Calculated properties

[DFT (LDA)] KYO2 (P63/mmc): static relative permittivity = 13.0
[DFT-r2SCAN] MgScHf2N (P4/mmm): ρph(300 K) in the ab plane = 27.66 μΩ cm, phonon resistivity ρph parallel to c at room temperature = 20.86 μΩ cm, λ = 0.353, electronic MFP λe (T = 300 K) = 6.368 nm
[DFT-PBEsol] V2AgGa (#123): ΔHf = 0.04 eV/atom
[DFT (LDA)] Al4CO4 (#36), +0.5% isotropic strain within the (001) plane: E_strain = 0.469 meV per atom, average in-plane stress (σxx + σyy)/2 (tensile > 0) = 1.226 GPa
[DFT-HSE06] CaLaPrZn (#139): total magnetic moment per atom = 0.57 μ_B/atom
[PET-OMat-S (machine-learned potential)] BeZnTe2 (#156): lowest ω_opt(Γ) (< 0 if imaginary) = 51.90 cm⁻¹, lattice thermal conductivity at room temperature, averaged over x, y and z = 17.59 W m⁻¹ K⁻¹, κL perpendicular to c at room temperature = 18.65 W m⁻¹ K⁻¹, κL along the c axis at room temperature = 15.49 W m⁻¹ K⁻¹, average lattice thermal conductivity of the isotopically pure crystal at room temperature = 18.82 W m⁻¹ K⁻¹
[DFT-HSE06] CuZnScSe3 (#8), fixed CuZnGaSe3 cell: calculated smallest valence-to-conduction band gap at the same k-point = 2.251 eV
[SOGGA] Ta3W2Ni (P4/mmm): calculated energy gap = 0.00 eV
[DFT (LDA)] TiFeCoIn (#216): average volume per atom = 12.9 A^3/atom
[r2SCAN-L] CrIn2SbO8 (Cmmm) (remark: doubtful: the gap is so narrow that the bands may be inverted): CBM effective mass = 1.04 m₀
[HISS] ZrTaRu2 (#225) (remark: without LO-TO splitting): highest-frequency Γ mode without LO–TO splitting = 232 cm⁻¹
[DFT-r2SCAN] LaYPt2 (Amm2): average volume per atom = 23.7 A^3/atom
[PBEsol+D3(BJ)] BaSr2ZnTe4 (#10): calculated smallest valence-to-conduction band gap at the same k-point = 0.373 eV
[DFT-PBEsol] Lu2BiPO6 (#160): lowest ω_opt(Γ) (< 0 if imaginary) = 48.01 cm⁻¹, direction-averaged optical dielectric constant = 3.902, orientationally averaged refractive index in the long-wavelength limit = 1.975, birefringence (ne − no) = -0.034
[DFT-r2SCAN] Hf2Ta2CN3 (P3m1), on the lattice of Hf2Zr2CN3: electrical resistivity at 300 K = 99.6 μΩ cm
[DFT-HSE06] CdInAsS (#160), uniaxial [0001] strain of +0.75%: calculated energy gap = 0.84 eV
[DFT-PBEsol] In2PbI6 (#146): average volume per atom = 40.2 A^3/atom
[rVV10] Zr3S2 (I4/mmm): mean density of states in a window of roughly ±0.4 eV centred on EF = 0.544 states/eV per atom, highest phonon frequency at q = 0 for the cell used in the calculation = 311.3 cm⁻¹
[DFT-HSE06] BaSi6N8O (#44), under an applied pressure of 6 GPa: calculated smallest valence-to-conduction band gap at the same k-point = 5.707 eV
[PBEsol+SOC] CdBr3 (#5) (remark: doubtful: it includes the strain energy of another functional's geometry): ΔHf = -0.75 eV/atom
[DFT-PBEsol] rock-salt TiC, uniaxial [111] strain of +2%: mean density of states in a window of roughly ±0.2 eV centred on EF = 0.152 states/eV per atom, Fermi velocity averaged over the Fermi surface = 5.441 10⁵ m/s, E_strain = 4.993 meV per atom, stress along the uniaxial loading direction (positive for tension) = 8.342 GPa
[r2SCAN+D3(BJ)-ATM] phenacite-type Ge3N4 (remark: without LO-TO splitting): highest-frequency Γ mode without LO–TO splitting = 923 cm⁻¹; vs experiment: Ge3N4 (Fd-3m): highest zone-centre phonon = 854 cm⁻¹ (polycrystal, Raman)
[PET-MAD-S 1.6 (machine-learned potential)] In2PtAg (P4/mmm) (remark: doubtful: it relaxed to a cell whose proportions differ from the given one's by over 8%): lowest ω_opt(Γ) (< 0 if imaginary) = 69.09 cm⁻¹
[DFT (LDA)] Zr2InAs (R3m): average volume per atom = 21.4 A^3/atom
[DFT-HSE06] TaNb2HfN4 (#25): mean density of states in a window of roughly ±0.2 eV centred on EF = 0.325 states/eV per atom
[DFT-HSE06] Mg3NBi (Pm-3m): calculated smallest valence-to-conduction band gap at the same k-point = 1.466 eV, hole eff. mass (directional harmonic avg.) = 0.155 m₀
[DFT-r2SCAN] TaNbW10 (P-1): average volume per atom = 16.2 A^3/atom
[PET-MAD-S 1.6+D3(BJ) (machine-learned potential)] CIN (#160), under an applied pressure of 3 GPa: lowest ω_opt(Γ) (< 0 if imaginary) = 153.7 cm⁻¹
[DFT-PBEsol] RbLi2As (#166): hole eff. mass (directional harmonic avg.) = 0.292 m₀, G_Hill = 14.52 GPa, modulus of elasticity (Hill average) = 35.32 GPa, stiffness matrix element C11 = 71.33 GPa, stiffness matrix element C12 = 10.41 GPa
[MVS] Mg3Pd6Ag2Au (C2/m), -0.8% biaxial strain in the (001) plane: mean density of states in a window of roughly ±0.4 eV centred on EF = 0.294 states/eV per atom
[DFT-PBEsol] PdPt7In4 (P-1): ΔHf = -0.42 eV/atom
[PET-OMat-S (machine-learned potential)] Rb2SCl6 (#225), uniaxial [111] strain of -0.5%: average volume per atom = 29.4 A^3/atom